DFT results

tetragonal HfPbO4 in I-4m2, no. 119; SevenNet-0 (machine-learned potential); formation enthalpy: -2.2 eV per atom
monoclinic HgPbSn2Te4 in P2/m, no. 10; PBEsol; mean atomic volume: 31 Å^3/atom
rhombohedral Sb in R-3m, -3% biaxial strain in the (10-10) plane; r2SCAN (remark: without LO-TO splitting); highest Γ-point phonon frequency: 155 cm⁻¹; vs experiment: unstrained Sb (rhombohedral beta-antimony, R-3m): highest zone-centre phonon = 150.1 cm⁻¹ (Raman microscopy)
In5P2Sb3 in I-4m2; HSE06; mean atomic volume: 31 Å^3/atom
RuB in P-6m2; AM05; density of states within about 0.2 eV of the Fermi energy: 0.266 states/eV per atom; average electron speed at the Fermi level: 6.781 10⁵ m/s
monoclinic Ba6Se3Te2S in C2/m, no. 12; r2SCAN; mean atomic volume: 39 Å^3/atom
tetragonal Ti2W in I4/mmm, no. 139, (001) biaxial strain, ε = -3%; r2SCAN; ε⊥ (normal to the (001) plane): 3.627 %
tetragonal Ti3Pd5 in P4/mmm, no. 123, (110) biaxial strain, ε = +1.6%; MEAM (force field); energy relative to the unstrained structure: 7.262 meV per atom; average in-plane stress (tensile positive): 4.597 GPa
BiSb3Te6 in R3m; HSE06; calculated VBM–CBM gap: 0.5 eV; vs experiment: BiSb3Te6 (alloy, R-3m): band gap = 0.17 eV (FTIR absorption edge)
orthorhombic Rb2AuCl in Cmcm, no. 63, +1.2% strain applied along the [010] axis; r2SCAN (remark: without LO-TO splitting); highest Γ-point phonon frequency: 143 cm⁻¹
tetragonal CoIn2 in I4/mcm, no. 140; r2SCAN (remark: doubtful); density of states within about 0.2 eV of the Fermi energy: 0.650 states/eV per atom; Hill-averaged shear modulus GH: 53.25 GPa; Young's modulus (Voigt–Reuss–Hill average): 135.9 GPa; elastic stiffness coefficient c11: 159.3 GPa; elastic stiffness coefficient c12: 65.18 GPa; elastic stiffness coefficient c13: 59.88 GPa
Cs2NaAlF6 in Fm-3m; GAM; low-frequency dielectric constant: 8
Co4CuAgAl2 in Cmmm, +4.5% biaxial strain in the (001) plane, other dimensions held; mBEEF; net magnetization: 0.8 μB/atom
rhombohedral V2IrC in R-3m, no. 166; PBEsol+DMFT; max. long-lived d moment (PM state): 0.126 Bohr magnetons; largest instantaneous d-shell magnetic moment: 1.758 Bohr magnetons; quasiparticle mass renormalisation: 1.147
monoclinic BaSr2NiO4 in C2/c, no. 15; r2SCAN50; calculated VBM–CBM gap: 6.9 eV
CuAu-type NbIr; vdW-DF3-opt1; formation enthalpy: -0.5 eV per atom